First-principles data

At the GGA-PBE level, cubic perovskite CaNiH3 shows an atomic volume of 8.8 Å³/atom. Experimentally, it has a volume of 8.96 Å³/atom (diffraction).
According to GGA-PBE, MgZnSe2 (R3m) has an atomic volume of 26.0 Å³/atom.